{"formula": "ZrW₂N₃ (zirconium tungsten nitride)", "sg": "R32", "xc": "DFT-PBEsol", "remark": "without LO-TO splitting", "top zone-centre optical mode [cm^-1]": 622}
{"formula": "HfZrV₂Ge₂ (hafnium zirconium vanadium germanide)", "sg": "I4mm", "xc": "DFT-HSE06", "remark": "without LO-TO splitting", "top zone-centre optical mode [cm^-1]": 298}
{"formula": "Ca₂SrBr₆ (calcium strontium bromide)", "sg": "P6̄2m", "xc": "DFT-PBEsol", "remark": "without LO-TO splitting", "top zone-centre optical mode [cm^-1]": 175}
{"formula": "vacancy-ordered double perovskite rubidium chloroplatinate", "sg": "Fm3̄m", "xc": "DFT-PBEsol", "remark": "without LO-TO splitting", "top zone-centre optical mode [cm^-1]": 339}
{"formula": "TaVMoRu intermetallic", "sg": "P4mm", "xc": "PET-MAD-S 1.6 (machine-learned potential)", "remark": "without LO-TO splitting", "top zone-centre optical mode [cm^-1]": 275}
{"formula": "KGaGe (potassium gallium germanide)", "sg": "P6₃/mmc", "xc": "DFT-r2SCAN", "remark": "without LO-TO splitting", "top zone-centre optical mode [cm^-1]": 276}
{"formula": "LaNiGe₂Sn", "sg": "I4mm", "xc": "DFT-HSE06", "remark": "without LO-TO splitting", "top zone-centre optical mode [cm^-1]": 229}
{"formula": "Lu2ZrIn", "sg": "P4/mmm", "case": "on the lattice of Sc2ZrIn", "xc": "HISS", "remark": "without LO-TO splitting", "top zone-centre optical mode [cm^-1]": 175}
{"formula": "InGa₅Sb₆ (indium gallium antimonide)", "sg": "R3", "xc": "DFT-PBEsol", "remark": "without LO-TO splitting", "top zone-centre optical mode [cm^-1]": 217}
{"formula": "scheelite-type zirconium(IV) silicate", "case": "+2.4% biaxial strain in the (001) plane", "xc": "rigid-ion Morse (force field)", "remark": "without LO-TO splitting", "top zone-centre optical mode [cm^-1]": 871, "experiment": "unstrained ZrSiO4 (I41/a): highest zone-centre phonon 887 cm⁻¹ (298 K, Raman)"}
{"formula": "β-divanadium pentoxide", "xc": "PET-MAD-S 1.6+D3(BJ) (machine-learned potential)", "remark": "without LO-TO splitting", "top zone-centre optical mode [cm^-1]": 1057, "experiment": "highest zone-centre phonon 1017 cm⁻¹ (powder, Raman spectroscopy)"}
{"formula": "In₅SnSb₃Te", "sg": "P1", "case": "-2.4% uniaxial strain along [010]", "xc": "DFT-PBEsol", "remark": "without LO-TO splitting", "top zone-centre optical mode [cm^-1]": 189}
{"formula": "L12 TiPd3", "sg": "Pm-3m", "case": "-1.5% biaxial strain in the (111) plane", "xc": "MEAM (force field)", "remark": "without LO-TO splitting", "top zone-centre optical mode [cm^-1]": 275}
{"formula": "Ru2AlSi", "sg": "Fm-3m", "case": "+1% uniaxial strain along [110], other dimensions held", "xc": "DFT-HSE06", "remark": "without LO-TO splitting", "top zone-centre optical mode [cm^-1]": 360}
{"formula": "Pt2CuIn", "sg": "I4/mmm", "xc": "PET-OMat-S (machine-learned potential)", "remark": "without LO-TO splitting", "top zone-centre optical mode [cm^-1]": 187}
{"formula": "MgNb2Ti", "sg": "P4/mmm", "xc": "DFT-PBEsol", "remark": "without LO-TO splitting", "top zone-centre optical mode [cm^-1]": 243}
{"formula": "ordered MnIn₀.₅Ga₀.₅", "sg": "P4/mmm", "case": "on the lattice of Ti2InGa", "xc": "DFT-HSE06", "remark": "without LO-TO splitting", "top zone-centre optical mode [cm^-1]": 209}
{"formula": "BaPbLu₄O₈ (barium lead lutetium oxide)", "sg": "Amm2", "xc": "DFT-r2SCAN", "remark": "without LO-TO splitting", "top zone-centre optical mode [cm^-1]": 582}
{"formula": "ordered In₀.₄Ga₀.₆As", "sg": "I4̄m2", "case": "on the lattice of In2Ga3Sb5", "xc": "DFT-r2SCAN", "remark": "without LO-TO splitting", "top zone-centre optical mode [cm^-1]": 205, "experiment": "unstrained In0.4Ga0.6As (alloy, F-43m): highest zone-centre phonon 260 cm⁻¹ (far-infrared reflectivity)"}
{"formula": "Ti₂W₃ intermetallic", "sg": "R3̄m", "xc": "optB88-vdW", "remark": "without LO-TO splitting", "top zone-centre optical mode [cm^-1]": 267}
{"formula": "Ir₂PdZn₃ intermetallic", "sg": "Cmmm", "xc": "PET-OMAD-S (machine-learned potential)", "remark": "without LO-TO splitting", "top zone-centre optical mode [cm^-1]": 236}
{"formula": "MoTaNb₂W₄ intermetallic", "sg": "C2/m", "xc": "PET-OMat-S (machine-learned potential)", "remark": "without LO-TO splitting", "top zone-centre optical mode [cm^-1]": 277}
{"formula": "Ta₃W₆NbMo₂ intermetallic", "sg": "Immm", "xc": "DFT-r2SCAN", "remark": "without LO-TO splitting", "top zone-centre optical mode [cm^-1]": 260}
{"formula": "Sc₂Ge₂Se₇", "sg": "C2/m", "xc": "MACE-MPA-0 (machine-learned potential)", "remark": "without LO-TO splitting", "top zone-centre optical mode [cm^-1]": 207}
{"formula": "NiAuIn2", "sg": "R3m", "xc": "DFT-r2SCAN", "remark": "without LO-TO splitting", "top zone-centre optical mode [cm^-1]": 216}
{"formula": "Na₂Ag₂TiS₄ (sodium silver titanium sulfide)", "sg": "C222", "xc": "HSE12s+SOC", "remark": "without LO-TO splitting", "top zone-centre optical mode [cm^-1]": 430}
{"formula": "Ga₄AlP₄Sb", "sg": "Imm2", "case": "-3% biaxial strain in the (001) plane", "xc": "DFT-PBEsol", "remark": "without LO-TO splitting", "top zone-centre optical mode [cm^-1]": 456}
{"formula": "Mg2C3", "sg": "C2/m", "case": "+3% biaxial strain in the (100) plane", "xc": "HISS", "remark": "without LO-TO splitting", "top zone-centre optical mode [cm^-1]": 1763}
{"formula": "CdSb2", "sg": "Pna21", "xc": "PET-OMAD-S (machine-learned potential)", "remark": "without LO-TO splitting", "top zone-centre optical mode [cm^-1]": 177}
{"formula": "MgSc2GeO6", "sg": "R3", "xc": "DFT-PBEsol", "remark": "without LO-TO splitting", "top zone-centre optical mode [cm^-1]": 649}
{"formula": "SrAgSi (strontium silver silicide)", "sg": "P6₃/mmc", "case": "on the lattice of SrCuSi", "xc": "DFT-HSE06", "remark": "without LO-TO splitting", "top zone-centre optical mode [cm^-1]": 368}
{"formula": "CoMn intermetallic", "sg": "Pm3̄m", "xc": "DFT-HSE06", "remark": "doubtful; without LO-TO splitting", "top zone-centre optical mode [cm^-1]": 246}